1. orthorhombic MgN2Si, under +4.5% shear between [010] and [001]: DFT-LDA computed lowest direct bandgap 4.682 eV; vs experiment: MgN2Si (Pna21): smallest direct gap 6.35 eV (film, optical transmittance)
2. SnGe3Br8 [P-6m2]: HSE06@PBE computed lowest direct bandgap 2.924 eV
3. trigonal ordered GaTe0.75S0.25 [P3m1, no. 156], biaxially strained by -3% in the (0001) plane: LDA (VWN) computed lowest direct bandgap 0.484 eV
4. tetragonal InN3ScY [I4mm, no. 107], biaxially strained by -1% in the (100) plane: rev-vdW-DF2 computed lowest direct bandgap 0.605 eV
5. Bi2Se2Te, two-dimensional crystal, biaxial strain ε∥ = +0.75%: PBE+D3(BJ) computed lowest direct bandgap 1.276 eV
6. orthorhombic CO4Si [Cmmm, no. 65]: GW (G₀W₀@PBE) computed lowest direct bandgap 4.139 eV
7. defect stannite Ga2S4Zn: HSE06@PBE computed lowest direct bandgap 3.136 eV
8. monoclinic Ga6N8SiZn [Pm, no. 6], at 6 gigapascals: PBEsol+D3 computed lowest direct bandgap 1.809 eV
9. HfZr3O8 [Amm2], -0.5% biaxial strain in the (010) plane: HSE06@PBE computed lowest direct bandgap 6.241 eV
10. hexagonal SeSr3Te2 [P-6m2, no. 187]: PBEsol+D3(BJ) computed lowest direct bandgap 2.297 eV
11. α-BaO8P2Sn: PBE+D3 computed lowest direct bandgap 3.802 eV; vs experiment: optical gap 3.65 eV (UV absorption edge, UV-Vis absorption)
12. PbSe, two-dimensional crystal: r2SCAN meta-GGA computed lowest direct bandgap 1.695 eV
13. cubic AuCs [Pm-3m, no. 221]: DFT (PBE) computed lowest direct bandgap 1.743 eV
14. cubic Na2S: HSE03 computed lowest direct bandgap 3.333 eV
15. rhombohedral ordered Si0.5Ge0.5 [R-3m, no. 166], biaxially strained by -1% in the (0001) plane: PBE0@PBE computed lowest direct bandgap 2.299 eV
16. trigonal F6TiTl2 [P-3m1, no. 164]: DFT (PBE) computed lowest direct bandgap 4.240 eV
17. tetragonal BaTiO3 [P4mm], -0.8% uniaxial strain along [001]: GW (G₀W₀@PBE) computed lowest direct bandgap 3.849 eV; vs experiment: unstrained BaTiO3 (P4mm): smallest direct gap 3.05 eV (298 K, optical absorption)
18. InAl2B3N6 [Amm2]: DFT-LDA computed lowest direct bandgap 1.852 eV
19. orthorhombic GeHfO4 [Cmmm, no. 65]: HSE06@PBE computed lowest direct bandgap 3.224 eV
20. In2Ga2SSe3 [P3m1]: HSE06 hybrid DFT computed lowest direct bandgap 1.228 eV
21. rhombohedral GeN2Zr [R-3m, no. 166]: GW (G₀W₀@PBEsol) computed lowest direct bandgap 1.629 eV
22. rhombohedral SSeW [R3m, no. 160]: vdW-DF-cx computed lowest direct bandgap 1.810 eV; vs experiment: SSeW (alloy, P63/mmc): optical gap 1.77 eV (1 layer, micro-photoluminescence peak)
23. InAlSb2 [P3m1]: RPBE+D3 computed lowest direct bandgap 0.556 eV
24. monoclinic ordered W0.5Mo0.5Si2 [P2, no. 3]: HSE06 hybrid DFT computed lowest direct bandgap 1.005 eV
25. trigonal LuO3Y [P3m1, no. 156], ε_biax = -3% in the (0001) plane, all other strains zero: PBE0@PBE computed lowest direct bandgap 7.049 eV
26. cubic AgAl5S8 [F-43m, no. 216], at 12 gigapascals: DFT (PBE) computed lowest direct bandgap 1.634 eV
27. HfZr3Se8 [P-4m2]: DFT (PBE) computed lowest direct bandgap 0.320 eV
28. trigonal Al2AsBi [P3m1, no. 156]: HSE06 hybrid DFT (remark: doubtful: the step to a band edge, which was taken from another method's bands, may not hold here) computed lowest direct bandgap 0.248 eV
29. monoclinic Cu6MoS8Sn [Pm, no. 6]: PBE0 computed lowest direct bandgap 1.778 eV
30. orthorhombic Al2GaN3 [C222, no. 21], biaxially strained by +3% in the (100) plane: PBE0@PBE computed lowest direct bandgap 4.845 eV; vs experiment: Al2GaN3 (alloy, P63mc): band gap 4.87 eV (film, optical transmittance and reflectance)
31. tetragonal GeO4Th [I4_1/a, no. 88], biaxially strained by -1.5% in the (001) plane: HSE03 computed lowest direct bandgap 5.941 eV
32. orthorhombic O2Si [Ima2, no. 46], ε_biax = +2.25% in the (100) plane, all other strains zero: HSE06@PBE computed lowest direct bandgap 7.380 eV; vs experiment: unstrained O2Si (P42/mnm): optical gap 8.75 eV (single crystal, 290 K, optical absorption threshold)